| compound | symmetry | case | measured | theory | energy of formation [eV/atom] |
|---|---|---|---|---|---|
| V6Ti2LaSr7O24 | P4mm | - | - | r2SCAN meta-GGA | -3.18 |
| PtAg3SbTe4 | Pbca | - | - | r2SCAN+rVV10 | -0.14 |
| Ni2MoSe5 | P-3 | - | - | r2SCAN+rVV10 | -0.46 |
| Cu2ScAlO4 | P63/mmc | - | - | r2SCAN meta-GGA | -2.12 |
| GaBeSiP3 | P222 | - | - | r2SCAN+rVV10 | -0.46 |
| NiIrCl5 | C2/m | - | - | r2SCAN+U+rVV10 | -0.78 |
| TiAu6 | P4/n | - | - | r2SCAN meta-GGA | -0.21 |
| Ga3SbAs2 | Cmc21 | - | - | r2SCAN+rVV10 | -0.34 |
| CsCr3O8 | P-3 | - | - | r2SCAN+U | -1.96 |
| PdFe5 | P4/mmm | - | - | r2SCAN meta-GGA | -0.04 |
| FeVHfC | I4mm | - | - | r2SCAN meta-GGA | -0.48 |
| Sn2Nb2O5 | P-1 | - | - | r2SCAN+rVV10 | -2.22 |
| Al2GeSiTe6 | R3 | - | - | r2SCAN+rVV10 | -0.21 |
| Fe2TiSi | Fm-3m | no spin | - | r2SCAN meta-GGA | -0.53 |
| Zr2Te3F2 | P21/c | - | - | r2SCAN+rVV10 | -2.08 |
| GdLa3O | Pm-3m | - | - | r2SCAN+rVV10 | -1.26 |
| NbTi3P5 | P-62m | - | - | r2SCAN+rVV10 | -0.83 |
| BaVAg6 | C2/m | - | - | r2SCAN meta-GGA | -0.07 |
| Li3O | Fd-3m | - | - | r2SCAN meta-GGA | -1.35 |
| WSnHfSe6 | P-31m | - | - | r2SCAN+rVV10 | -0.69 |
| CuPdMo2 | P4/nmm | - | - | r2SCAN meta-GGA | -0.04 |
| GeN | P-1 | - | - | r2SCAN meta-GGA | -0.08 |
| GaSe | Pmn21 | - | GaSe (P-6m2): formation enthalpy -159 kJ/mol (298 K) | vdW-DF-cx | -0.49 |
| InYN2 | Fd-3m | - | - | r2SCAN meta-GGA | -0.94 |